Calculated properties

La2MgO6Si (R-3), temperature: 300, grain: 20 by Boltzmann equation in PET-MAD, on a structure that the potential relaxed and DFT didn't => ratio of coherences' conductivity κ_C to total lattice thermal conductivity at 300 K (Boltzmann equation, machine-learned force field) 7.92 %, 4-phonon scattering normalised by total scattering for heat-transporting modes at 300 K (phonon Boltzmann equation, MLFF) 8.2 %, thermal-conductivity-weighted median phonon mean free path at 300 K from the BTE with a machine-learning interatomic potential 5.9 nm, BTE-calculated a-axis lattice thermal conductivity κ_L at T = 300 K using a machine learning potential (MLP) 5.41 W/(m K), MLIP-based phonon thermal conductivity in the b direction at 300 K from Boltzmann transport theory 5.41 W/(m K), c-axis lattice thermal conductivity at 300 K from the Boltzmann transport equation with a machine-learned potential 6.42 W/(m K)
Pr2MgNiO6 (P21/m) by r²SCAN (remark: 4f levels left out) => calculated direct gap E_g^dir 0.31 eV
Cu8O23Sr16 (P-1) by r2SCAN+U => atomic volume 15 Å^3/atom
Gd5O12Sc3 (P1) by r²SCAN => rigidity modulus 63 GPa, E-modulus 166 GPa
BaNa2O8W2 (01-15) (R-3) by r²SCAN => ionization potential (IP) 7.7 eV
AsCdSb (I2_12_12_1), temperature: 300 by r2SCAN+rVV10 => κ_L along the highest-κ direction at 300 K (r2SCAN, BTE) 3.44 W/(m K), lattice contribution to the thermal conductivity at 300 K (directional average, single isotope per element, r2SCAN + BTE) 2.59 W/(m K), four-phonon scattering fraction for heat-carrying modes at 300 K from the Boltzmann transport equation with r2SCAN 12.0 %, phonon mean free path at which the normalized cumulative κ_L reaches 0.5 (BTE with r2SCAN, T = 300 K) 64.5 nm, aa component of the lattice thermal conductivity tensor at 300 K (BTE with r2SCAN force constants) 1.82 W/(m K), lattice thermal conductivity along the b axis at 300 K (BTE, r2SCAN) 2.49 W/(m K)
LiNb2Pd (P4/nmm), spin-orbit: if heavy by anisotropic Eliashberg theory in r2SCAN => r2SCAN superconducting critical temperature from the anisotropic Eliashberg equations with any spin–orbit coupling (SOC) correction applied 4.4 K
full-Heusler GeRu2Ti by Boltzmann equation in r2SCAN (remark: without scattering by electrons) => anisotropy factor κ_lat(max)/κ_lat(min) at T = 300 K from the BTE with the r2SCAN meta-GGA 1.00, smallest principal value of the lattice thermal conductivity tensor at 300 K from the Boltzmann transport equation with r²SCAN 26.34 W/(m K), average κ_L (r2SCAN, 300 K) 26.34 W/(m K) [lab value: thermal conductivity = 11.2 W/(m K) (polycrystal, 300 K, less the electrons' part, PPMS thermal transport)]
AcAl2CdMg (I-4m2) by r²SCAN => rigidity modulus 43 GPa, E-modulus 104 GPa
Sr4Dy2NiAl2O11 (C2/m) by r²SCAN (remark: 4f levels left out) => calculated electronic band gap 2.0 eV
Ag5Au5Rb2 (010) (Pmmm) by r²SCAN => surface energy γ 0.6 J m-2
corundum-type Mg4O9Ta2 by HSE06 => magnetization M 0.0 μ_B/atom
SiB2C4SOClF27 (P1), (102) surface by r2SCAN+D4 => surface energy γ 0.1 J m-2
As4BeGa2Sn (I-4) by r²SCAN => atomic volume 23 Å^3/atom
F6K5MnNbO5Zr (P-42_1m) by r2SCAN+U+rVV10 => rigidity modulus 36 GPa, E-modulus 94 GPa
Ca2Cu9Au (P-6m2) by r²SCAN => heat of formation -0.2 eV per atom
α-AlLiO2 by r²SCAN => magnetization M 0.0 μ_B/atom
AcAl3Mg (I-4m2), spin-orbit: if heavy by the Boltzmann equation for a metal (r2SCAN, scaled by Ziman's formula, with PBEsol's spin-orbit correction) => Ziman resistivity ρ_e-ph at T = 77 K (r²SCAN plus SOC correction, if any) 4.29 μΩ·cm
MgScAlTiO6 (R3) by r²SCAN => magnetization M 0.0 μ_B/atom
SrCuP3 (P212121), temperature: 600, bands: hse06, carriers: holes, doping: 19 by phonons at Γ and the response to a field (r2SCAN) => ε_s (AMSET input) 17.4, effective PO phonon energy ħω_PO 19 meV
Ag2MgO4 (I4_1/a) by r²SCAN => calculated Kane energy at the minimum direct band gap 0.00 eV
MgNiO7P2 (Cc) by r2SCAN+U => atomic volume 11 Å^3/atom
Ag2CdSnS4 (I-4), temperature: 300 by Boltzmann equation in r2SCAN+rVV10 => κ_l,avg (300 K, phonon BTE, r2SCAN) 0.48 W/(m K), smallest principal value of the lattice thermal conductivity tensor at 300 K from the Boltzmann transport equation with r²SCAN 0.45 W/(m K), anisotropy factor κ_lat(max)/κ_lat(min) at T = 300 K from the BTE with the r2SCAN meta-GGA 1.13, mean relative phonon linewidth at 300 K (dispersion-corrected r2SCAN) 5.5 %, coherence fraction κ_C/(κ_P + κ_C) at 300 K from r2SCAN BTE calculations 26.51 %
ordered WSe0.5S1.5 (P6_3/mmc) by r2SCAN+D4 => density ρ 7.95 g cm⁻³, energy relative to competing phases 1 meV per atom
ScNb5Sn2 (P-4m2) by GGA-PBEsol => magnetization M 0.0 μ_B/atom
In5Li2P3S2Te2 (I-4m2), temperature: 300 by Boltzmann equation in PET-MAD, on a structure that the potential relaxed and DFT didn't => mean LTC at 300 K (phonon Boltzmann equation, machine-learned force field) 11.87 W/(m K), average isotopically pure lattice thermal conductivity at 300 K (BTE, machine-learning potential) 12.41 W/(m K), average phonon linewidth-to-frequency ratio at 300 K from the Boltzmann transport equation with a machine-learned interatomic potential 0.96 %, ratio of coherences' conductivity κ_C to total lattice thermal conductivity at 300 K (Boltzmann equation, machine-learned force field) 1.00 %, 4-phonon scattering normalised by total scattering for heat-transporting modes at 300 K (phonon Boltzmann equation, MLFF) 14.7 %, thermal-conductivity-weighted median phonon mean free path at 300 K from the BTE with a machine-learning interatomic potential 101.6 nm
I2MgSb2 (P-3m1), temperature: 600, bands: hse06, carriers: holes, doping: 19 by strained cells' stresses (r2SCAN+rVV10) => longitudinal modulus M passed to AMSET 35 GPa
ordered Ga0.25Al0.75As (I-42m), temperature: 300 by r²SCAN => κ_L along the highest-κ direction at 300 K (r2SCAN, BTE) 47.69 W/(m K), lattice contribution to the thermal conductivity at 300 K (directional average, single isotope per element, r2SCAN + BTE) 47.84 W/(m K), four-phonon scattering fraction for heat-carrying modes at 300 K from the Boltzmann transport equation with r2SCAN 10.4 %, phonon mean free path at which the normalized cumulative κ_L reaches 0.5 (BTE with r2SCAN, T = 300 K) 358.9 nm, aa component of the lattice thermal conductivity tensor at 300 K (BTE with r2SCAN force constants) 47.69 W/(m K), lattice thermal conductivity along the b axis at 300 K (BTE, r2SCAN) 47.69 W/(m K)
K2PdTe (Cmcm) by HSE06 => magnetization M 0.0 μ_B/atom
AlVZn2 (P4/mmm) by r²SCAN => density ρ 6.24 g cm⁻³, energy relative to competing phases -16 meV per atom, cohesive energy E_c 3.00 eV per atom, total density of states (TDOS) at E_F 0.26 per eV per atom
BaSnTe4Tl2 (I-42m) by G0W0@r2SCAN (with r2SCAN's spin-orbit coupling added) => calculated G0W0+SOC direct band gap 1.25 eV, calculated offset of the smallest direct gap above the band gap in G0W0 with SOC 0.21 eV
NiAs-type SeTi by r2SCAN+D4 => heat of formation -1.3 eV per atom [lab value: SeTi (phase not stated): formation enthalpy = -222 kJ/mol, or -1.15 eV/atom (298.15 K, provisional value, uncertainty 42 kJ/mol, phase homogeneity range uncertain, calorimetry)]